Simulation summary

## orthorhombic MoO$_{3}$
rSCAN results
computed direct band gap: 3.178 eV
measured: MoO3 (orthorhombic alpha-MoO3, Pnma): smallest direct gap 3.2 eV (nanostructure, diffuse reflectance spectroscopy)

## ordered Mg$_{2}$Ge$_{0.5}$Si$_{0.5}$O$_{4}$ in P3m1, in the Mg$_{4}$SnSiO$_{8}$ lattice
WC results
computed direct band gap: 3.671 eV

## ordered Mg$_{0.25}$Hg$_{0.25}$Zn$_{0.25}$Cd$_{0.25}$Te in Cm, -3% biaxial strain parallel to (010), zero out-of-plane strain
PBEsol+D3(BJ) results
computed direct band gap: 0.703 eV

## Mg$_{2}$AuGaS$_{4}$ in I$\bar{4}$2m
PBE0 results
computed direct band gap: 3.319 eV